According to GFN1-xTB (tight binding), trigonal ordered Sn0.125Si0.875 (P3m1) ((0001)-plane biaxial strain: -2%) has a DOS near EF (about ±0.2 eV) of 0.132 states/eV per atom, an elastic strain energy of 9.852 meV/atom and a half-trace of the in-plane stress tensor (compression negative) of -3.216 GPa.
At the SevenNet-l3i5+D3(BJ) (machine-learned potential) level, stishovite (SiO2) (P42/mnm) (at 3 GPa) shows a V/N of 7.8 Å^3/atom. Experiment gives SiO2 (P42/mnm) at ambient pressure a volume of 7.75 Å³/atom (diffraction).